Calculated properties

Formula  Symmetry  System  Method  Remark  Result  lab value
tetragonal PbZnSn2Sb4  No. 82  pressurized to 4.5 GPa  r²SCAN  -  lowest optical phonon frequency at Γ (imaginary shown as negative) -25.96 cm-1  -
cubic BaSrAgBi  No. 216  (111) biaxial strain, ε_∥ = +4.5%, ε_⊥ = 0  r²SCAN  -  lowest optical phonon frequency at Γ (imaginary shown as negative) 37.61 cm-1  -
monoclinic MgAgInSe3  No. 8  -  PBE0  -  calculated electronic band gap 1.82 eV  -
BaAg2SnS4  I222  -  HSE  -  cell volume per atom 25.6 Å^3/atom  volume = 24.78 Å³/atom (diffraction)
tetragonal MgBeGe2As4  No. 82  -  PET-OMAD-S (machine-learned potential)  -  modulus of rigidity (Hill average) 30.49 GPa; Young's modulus (Voigt–Reuss–Hill average) 78.47 GPa; elastic tensor component C11 87.97 GPa; elastic tensor component C12 47.80 GPa; elastic tensor component C13 47.59 GPa; elastic tensor component C33 90.55 GPa  -
θ-Al2O3  -  [010] axis strained by -1.5%, remaining dimensions unchanged  HSE  -  calculated electronic band gap 6.70 eV  unstrained Al2O3 (θ, C2/m): band gap = 7.4 eV
trigonal TiPtS2Se2  No. 156  uniaxial [1-100] strain of -2%  LDA  -  electronic density of states near the Fermi level (within about 0.2 eV) 0.208 states/eV per atom  -
tetragonal In3P2As  No. 115  -  HSE12  -  calculated electronic band gap 1.28 eV  -
monoclinic Hf2ZrS2Te2Se2  No. 12  -  PET-MAD-S 1.6 (machine-learned potential)  doubtful: it includes the strain energy of another functional's geometry  ΔE_f -1.47 eV atom⁻¹  -
rhombohedral Na2SrSnCl6  No. 146  -  PET-OMAD-S (machine-learned potential)  -  cell volume per atom 27.8 Å^3/atom  -
orthorhombic ZrMoS4  No. 59  -  OFR2  -  electronic density of states near the Fermi level (within about 0.4 eV) 0.574 states/eV per atom  -
tetragonal CaTa2O6  No. 123  -  mBEEF  doubtful  conduction-band effective mass 0.43 mₑ  -